First-principles data

NbMnB4 (Pbam, no. 55) by r2SCAN (remark: the magnetic order is undecided) => highest magnetic moment on any atom 1.84 μB, spontaneous magnetization 0.00 T, magnitude of the spin polarisation P at the Fermi energy 0.0 %, ferromagnetic stabilization energy relative to the lowest competing magnetic order -6 meV per magnetic atom
vanadium sesquioxide (Cmc21, no. 36) by PBE => magnetic moment per atom 0.80 Bohr magnetons per atom
yttrium ruthenate (Fd-3m, no. 227) by a test of r²SCAN's magnetic order (no splitting calculated) => HSE06 mean altermagnetic band splitting 0.000 eV
YCrO3 (Pnma) by PBE+U => cell volume per atom 11.2 Å^3/atom
Dy2RhAg (Fm-3m, no. 225) by r2SCAN (remark: 4f levels left out) => theoretical band-gap energy 0.00 eV
SmMgSb (I4/mmm) by r2SCAN (remark: 4f moments left out) => magnetic moment per atom 0.00 Bohr magnetons per atom
Li7Pr2C (P2/m, no. 10) by r2SCAN (remark: 4f levels left out) => theoretical band-gap energy 0.00 eV
LiAlTe3 (Cc, no. 9) by HSE06 => theoretical direct band gap 1.76 eV
TlTeO3F3 (R3, no. 146) by PBE0 => PBE0 band gap 3.12 eV
Al2VO4(PO4) (P3121) by r²SCAN+U => magnetic moment per atom 0.00 Bohr magnetons per atom
monoclinic sodium nickel oxide by r²SCAN+U (remark: the magnetic order is undecided) => highest magnetic moment on any atom 0.97 μB, magnitude of the spin polarisation P at the Fermi energy 0.0 %, ferromagnetic stabilization energy relative to the lowest competing magnetic order -1 meV per magnetic atom [observed: ordered moment 1 μB (monoclinic Jahn-Teller distorted layered structure, powder, for Ni, neutron diffraction)]
YReSi (Pnma) by r2SCAN => cell volume per atom 18.5 Å^3/atom
Cs3AgSn4 (Cmcm, no. 63), NM calculation by r2SCAN => theoretical direct band gap 0.73 eV
Rb3BiF6 (R3, no. 146) by HSE06 => theoretical direct band gap 6.28 eV
Mg4Ni3O5(OH)2F2 (P3m1, no. 156) by r²SCAN+U => ρ 4.11 g/cm^3, energy relative to the most stable decomposition products 33 meV atom⁻¹
Hf2VAl3 (P63/mmc, no. 194), NM calculation by r2SCAN => ρ 7.88 g/cm^3, cohesive energy E_c 5.09 eV/atom, total DOS at the Fermi energy 0.95 per eV per atom
SmMg2Cu (Cmcm, no. 63) by r2SCAN => ρ 4.95 g/cm^3, energy relative to the most stable decomposition products -6 meV atom⁻¹, total DOS at the Fermi energy 0.53 per eV per atom
Cr2NbWO8 (C2, no. 5) by r2SCAN => highest magnetic moment on any atom 2.43 μB, spontaneous magnetization 0.64 T, ferromagnetic stabilization energy relative to the lowest competing magnetic order 7 meV per magnetic atom
NaFe11O16 (Cm, no. 8) by r²SCAN+U => highest magnetic moment on any atom 3.95 μB, spontaneous magnetization 0.19 T, ferromagnetic stabilization energy relative to the lowest competing magnetic order -134 meV per magnetic atom
LaAgOSe (Cmme, no. 67) by r2SCAN => magnetic moment per atom 0.00 Bohr magnetons per atom
sulvanite-type copper vanadium telluride (P-43m, no. 215) by HSE06 => theoretical direct band gap 1.35 eV
Cr3F8 (P-1, no. 2) by r²SCAN+U => ΔE_f -2.93 eV/atom
Cs2PdBr4 (C2/m) by r2SCAN => magnetic moment per atom 0.00 Bohr magnetons per atom
CsCuS2 (Immm, no. 71) by r2SCAN => magnetic moment per atom 0.12 Bohr magnetons per atom